| Formula | Space group | Functional | Result | lab value |
|---|---|---|---|---|
| rhombohedral NaRbF<sub>2</sub> | #166 | DFT-PBEsol | cell volume per atom 17 Å³ per atom | - |
| hexagonal GaTi<sub>2</sub> | #194 | DFT-PBEsol | formation energy -0.4 eV per atom | formation enthalpy = -117 kJ/mol (powder, 298 K, direct synthesis calorimetry) |